Computed values

Crystal; Space group; experiment; Functional; Heat of formation [eV/atom]
Co5CdIn10; P2/m; -; r2SCAN meta-GGA; 0.0
potassium chromium trifluoride (KCrF3); Pnma; -; r2SCAN meta-GGA; -2.9
Mn2HF3; P42/m; -; r2SCAN meta-GGA; -2.1
Pt5Si3; Imm2; -; r2SCAN meta-GGA; -0.7
Na2MgTe2; Ibam; -; r²SCAN+rVV10; -1.1
Y2Te7; Cmcm; -; rev-vdW-DF2; -0.8
SrCaPbMoO6; Pc; -; r2SCAN meta-GGA; -2.5
ScHfAu2; Fm-3m; -; revTPSS; -0.6
Hg2CdZnTe4; P-42m; -; r²SCAN+rVV10; -0.3
antiperovskite rubidium auride oxide; -; -; r2SCAN meta-GGA; -0.8
Rb2ZrAs2; Ibam; -; r²SCAN+rVV10; -0.8
Bi7Te; C2/m; -; r²SCAN+rVV10; 0.0
Sn2GeOsS4; P1; -; r2SCAN meta-GGA; -0.4
zinc blende cadmium selenide; -; CdSe (P63mc): formation enthalpy = -143 kJ/mol (298 K, experimental value quoted from handbooks); r²SCAN+rVV10; -0.7
MgZnGe2As4; P2221; -; r²SCAN+rVV10; -0.3
Na3LuAt6; C2/m; -; r2SCAN meta-GGA; -1.3